Computed values

[GGA-PBE] Ag4VO4 (I-4), -0.5% biaxial strain in the (100) plane: strain energy = 0.198 meV atom⁻¹, average in-plane stress (tensile positive) = -0.385 GPa
[PET-OMAD-S (machine-learned potential)] Sc2O3 (R-3c) (remark: without LO-TO splitting): highest Γ-point phonon frequency = 634 cm-1; vs measured: Sc2O3 (Ia-3): highest zone-centre phonon = 669 cm⁻¹ (powder, Raman)
[GGA-PBE] tetragonal LaCo₂As₂ (I4/mmm), at the lattice parameters of LaPd₂As₂: orientation-averaged ρλ product = 17.00 10⁻¹⁶ Ω m², (ρλ)_ab = 19.42 10⁻¹⁶ Ω m², product of resistivity and electron mean free path along the c direction = 13.61 10⁻¹⁶ Ω m²
[GGA-PBEsol] Ba3Fe2O5Te (P4/mmm): electronic DOS in a window of about ±0.4 eV centered on the Fermi energy = 0.465 states/eV per atom, spin polarisation in the vicinity of the Fermi level = -30.04 %, maximum spin magnetic moment on a single atom = 3.347 Bohr magnetons
[rev-vdW-DF2] rhombohedral GeSb₂S₄ (R3m), (0001) in-plane biaxial strain of -0.75%: lattice parameter along the a axis = 3.834 angstrom, c-axis lattice parameter = 38.02 angstrom, D_calc = 4.574 g/cm^3, average nearest-neighbor distance = 2.654 angstrom, distance from antimony to the closest atom in its first coordination shell = 2.657 angstrom, longest Sb bond length in the first coordination shell = 2.908 angstrom
[PET-OMat-S (machine-learned potential)] tetragonal MnCoAs (P4/nmm) (remark: without LO-TO splitting): highest Γ-point phonon frequency = 304 cm-1
[rev-vdW-DF2] GaBNP (P3m1): electronic DOS in a window of about ±0.2 eV centered on the Fermi energy = 0.152 states/eV per atom, mean magnitude of the group velocity on the Fermi surface = 11.93 10⁵ m/s
[GGA-PBE] Nb4Te3 (R-3m) (remark: doubtful: it includes the strain energy of another functional's geometry): E_form = 0.2 eV/atom
[PET-OMat-S (machine-learned potential)] trigonal ZrHf₂C₂Si (P3m1), (0001) in-plane biaxial strain of -1.2%: V/N = 15 Å^3/atom
[HSE03] orthorhombic Sc₄AlN₅ (Immm), (001) in-plane biaxial strain of +3%: calculated VBM–CBM gap = 1.1 eV
[r²SCAN] cubic Hf₃InN₄ (Pm3̄m): G_VRH = 126.8 GPa, Young's modulus E in the Hill approximation = 323.8 GPa, elastic constant C11 = 482.5 GPa, elastic constant C12 = 121.1 GPa, elastic constant C44 = 99.72 GPa, ν (Hill average) = 0.277
[GFN1-xTB (tight binding)] rhombohedral PbSi₄C₃Ge₂ (R3m): V/N = 16 Å^3/atom
[PET-OMAD-S (machine-learned potential)] orthorhombic SnSi₃Ge₄ (Amm2), (001) in-plane biaxial strain of -1.2%: V/N = 23 Å^3/atom
[GGA-PBE] cubic beryllium selenide (F4̄3m), at the lattice parameters of BeS: calculated direct band gap = 5.341 eV; vs measured: unstrained BeSe (zincblende, F-43m): smallest direct gap = 5.5 eV (direct gap at zone centre)
[PBE+D3(BJ)] Zr2S3Se (P3m1), at 1 GPa: calculated VBM–CBM gap = 0.4 eV
[rigid-ion Morse (force field)] orthorhombic Ba₂ZrTiO₆ (Pmm2), under 12 GPa pressure (remark: doubtful): V/N = 13 Å^3/atom
[r²SCAN] tetragonal LaVZn₂ (P4/mmm) (remark: not the ground state; doubtful): V/N = 20 Å^3/atom
[GGA-PBE] orthorhombic titanium orthosilicate (Cmmm), under uniaxial strain of -2.25% in the [100] direction: strain energy = 6.467 meV atom⁻¹, axial stress under uniaxial loading (tensile positive) = -9.610 GPa
[GGA-PBEsol] NbS2, sheet, +2% biaxial strain in its plane (remark: without LO-TO splitting): highest Γ-point phonon frequency = 375 cm-1
[HSE06@PBE] cubic Sr₂ZrGeO₆ (Fm3̄m), at the lattice parameters of Sr₂ZrSnO₆: calculated VBM–CBM gap = 5.1 eV
[GGA-PBE] orthorhombic CoMnFeSn₂ (Pbcm): maximum spin magnetic moment on a single atom = 3.650 Bohr magnetons
[GGA-PBEsol] scandium(III) telluride, 2D form (remark: without LO-TO splitting): highest Γ-point phonon frequency = 254 cm-1
[GGA-PBEsol] orthorhombic PbSnSSe (Pmm2) (remark: doubtful): E_form = -0.5 eV/atom
[vdW-DF-cx] orthorhombic Mg₃Sb₂As₂P₂ (Cmm2): electronic DOS in a window of about ±0.2 eV centered on the Fermi energy = 0.233 states/eV per atom